compound; symmetry; system; method; remark; calculated band gap [eV]; experiment
1T-hafnium disulfide; -; [1-100], [11-20] shear strain component = +1.12%; DFT-HSE06; -; 1.63; unstrained HfS2 (1T layered, P-3m1): band gap 2.0 eV
Mg2ZnO3; #164; uniaxial strain ε = -3.6% along [0001]; RPBE+D4; -; 3.32; -
RuCuAl4; #11; +3% strain along [001], no Poisson relaxation; DFT-r2SCAN; -; 0.00; -
Sr2ZrSnO6; #87; under biaxial strain of -0.75% in the (001) plane; HSE06@PBE; -; 6.12; -
Ba2Al4AsP3; #4; uniaxial strain ε = -0.5% along [100]; DFT-HSE06; doubtful: the k-points may have missed a band edge, or a crossing of bands; 1.58; -
CdZnSe2; R3m; -; PBE+D3(BJ); -; 0.71; CdZnSe2 (alloy, F-43m): band gap 2.1 eV (experimental value quoted from Adachi's 2009 compilation)
SrSnCO; P3m1; -; DFT-HSE06; -; 1.24; -
ScGe2SbTe5; #156; under biaxial strain of +0.75% in the (0001) plane; DFT-PBE; -; 0.40; -